DFT results

According to r2SCANh, Sr2LaFeO6 (space group Fm-3m, cubic) (remark: not the ground state) has a volume of 14 Å3/atom.
According to r2SCAN+rVV10, Ba2CdB2O6 (space group C2/m, monoclinic) has a volume of 13 Å3/atom.
At the optB86b-vdW level, HfRh2Cu (space group Fm-3m, cubic) shows a volume of 15 Å3/atom.
According to GGA-PBEsol, Be2SSe (space group I-42d, tetragonal) has a volume of 15 Å3/atom.
At the SCAN+rVV10 level, Ti5Ir3 (space group P4/mmm, tetragonal) shows a volume of 15 Å3/atom.
According to rVV10, CF5NS2 (space group P-1, triclinic) (under 2 GPa) has a volume of 13 Å3/atom. Experimentally, CF5NS2 (P-1) at ambient pressure has a volume of 15.72 Å³/atom (diffraction).
At the MACE-MPA-0 (machine-learned potential) level, W5Ag (space group Cmmm) (+1% biaxial strain in the (001) plane) shows a volume of 16 Å3/atom.
According to HSE06 hybrid DFT, ZnHgSn2P3Sb (space group P1, triclinic) has a volume of 26 Å3/atom.
At the SevenNet-0 (machine-learned potential) level, BaRh3B2 (space group P6/mmm, hexagonal) shows a volume of 15 Å3/atom.
According to r2SCAN meta-GGA, CdHgZn2S4 (space group R3m, rhombohedral) (uniaxial strain ε = -1.5% along [11-20]) has a volume of 22 Å3/atom.
At the MEAM (force field) level, L12 TiCo3 (space group Pm-3m) (+1.5% biaxial strain in the (001) plane) shows a volume of 12 Å3/atom. Experiment gives unstrained TiCo3 (Pm-3m) a volume of 11.38 Å³/atom (diffraction).
According to r2SCAN+SOC, AlMo4 (space group I4/m) has a volume of 15 Å3/atom.
At the mBEEF level, HfRuIrTl (space group F-43m, cubic) shows a volume of 17 Å3/atom.
At the GGA-PBEsol level, Ba2SrPbPt2O6 (space group Cm, monoclinic) (ε_biax = -0.8% in the (010) plane) shows a volume of 16 Å3/atom.
According to HISS, Cu3Ir4Ga2 (space group P-3m1, trigonal) has a volume of 13 Å3/atom.
According to GGA-PBEsol, Y2ZrNiCu2Al3 (space group Amm2, orthorhombic) has a volume of 17 Å3/atom.
According to HSE06 hybrid DFT, YNi2Si2 (space group I4/mmm, tetragonal) (ε_biax = -2% in the (110) plane) has a volume of 14 Å3/atom. In experiments on unstrained YNi2Si2 (I4/mmm), the volume is 14.97 Å³/atom (diffraction).
According to rSCAN, CaMgAg4 (space group F-43m, cubic) has a volume of 21 Å3/atom.
At the DFT-LDA level, InGaZnO4 (space group R3m, rhombohedral) shows a volume of 11 Å3/atom.
At the vdW-DF3-opt2 level, Y6AlGaN2 (space group Fm-3m, cubic) shows a volume of 21 Å3/atom.
According to HSE06 hybrid DFT, CoPb2 (space group I4/mcm, tetragonal) has a volume of 20 Å3/atom.
According to r2SCAN+D3(BJ), LaScO4 (space group Cm, monoclinic) has a volume of 13 Å3/atom.
At the r2SCAN meta-GGA level, Na2MgHgF6 (space group R3) shows a volume of 13 Å3/atom.
At the GGA-PBEsol level, Ag2Pd3Sn2 (space group R3m, rhombohedral) shows a volume of 18 Å3/atom.
According to r2SCAN+D3(BJ)-ATM, Sc3AlSi2 (space group Immm, orthorhombic) has a volume of 19 Å3/atom.
According to SCAN+rVV10, Ag10InSn (space group C2/m, monoclinic) has a volume of 18 Å3/atom.
At the PET-OMat-S (machine-learned potential) level, FePtCu2 (space group P4mm) shows a volume of 13 Å3/atom.
At the optPBE-vdW level, SrO3 (space group Aea2, orthorhombic) (under 15 GPa) shows a volume of 12 Å3/atom.
At the BEEF-vdW level, Be4Te3Se (space group Amm2, orthorhombic) shows a volume of 23 Å3/atom.
At the CHGNet 0.3.0 (machine-learned potential) level, rhombohedral LaFeO3 (space group R-3c, rhombohedral) shows a volume of 13 Å3/atom. In the lab, LaFeO3 (Pnma) shows a volume of 12.11 Å³/atom (diffraction).
According to GGA-PBEsol, Zr2Ta2Cu (space group I4/mmm, tetragonal) has a volume of 18 Å3/atom.
At the PET-OMat-S (machine-learned potential) level, B19 TiAu (space group Pmma) shows a volume of 17 Å3/atom. As measured, TiAu (Pm-3m) has a volume of 17.23 Å³/atom (diffraction).